Computed values

| compound | symmetry | system | functional | remark | result | lab value |
|---|---|---|---|---|---|---|
| tetragonal Ba4CdO5 | I4/mmm, #139 | - | SevenNet-0 (machine-learned potential) | - | formation energy -2.22 eV/atom | - |
| Pt2Ni6GeSi7 | Pm | - | PBE | - | volume 13.2 Å³/atom | - |
| tetragonal ordered MgS0.5Se0.5 | P-4m2, #115 | - | PET-OMAD-S+D3(BJ) (machine-learned potential) | - | formation energy -1.33 eV/atom | - |
| Br2NbS2 | - | 2D slab | LDA | - | computed band gap 1.57 eV | - |
| hexagonal GePd6Si2 | P-6, #174 | at a pressure of 6 GPa | PW91 | - | density of states within about 0.2 eV of the Fermi level 0.236 states/eV per atom | - |
| CuAu-ordered GaP0.5As0.5 | - | (001) in-plane biaxial strain of -1% | PBE | without LO-TO splitting | highest zone-center phonon frequency 344 cm-1 | - |
| monoclinic ordered Mg0.25Cd0.25Zn0.5O | Pm, #6 | under uniaxial strain of +3.6% in the [010] direction | HSE06@PBE | - | computed smallest direct gap 2.305 eV | - |
| CsK2ScV2O8 | P-3m1 | -2% uniaxial strain along [11-20] | PBE | - | lattice constant a 5.864 Å; lattice constant c 7.896 Å; density 3.478 g/cm³; mean distance to the nearest neighbour 1.999 Å; shortest distance from Cs to its first shell of neighbours 3.205 Å; longest distance from Cs to its first shell of neighbours 3.453 Å | - |
| rhombohedral ordered Mg0.5Zn0.5O | R3m, #160 | (0001) in-plane biaxial strain of +2.4% | GW (G₀W₀@PBE) | - | computed band gap 3.28 eV | Mg0.5Zn0.5O (alloy, P63mc): band gap 4.5 eV (film) |
| orthorhombic LaNaO6Zr2 | Pmma, #51 | Pmma configuration, 33% heteroatomic pairs | r2SCAN | - | volume 13.5 Å³/atom | - |
| monoclinic Al2GaN3 | Cm, #8 | Cm configuration, 44% heteroatomic pairs | PBEsol | - | lattice constant a 11.48 Å; lattice constant b 3.135 Å; lattice constant c 7.421 Å; density 4.260 g/cm³; mean distance to the nearest neighbour 1.901 Å; β of the conventional cell 104.8 ° | - |
| tetragonal NbO6Pb2Ti | P4/mmm, #123 | at a pressure of 5 GPa | PBEsol | - | lattice constant a 3.952 Å; lattice constant c 7.894 Å; density 8.771 g/cm³; mean distance to the nearest neighbour 2.113 Å; shortest distance from O to its first shell of neighbours 1.953 Å; longest distance from O to its first shell of neighbours 1.994 Å | - |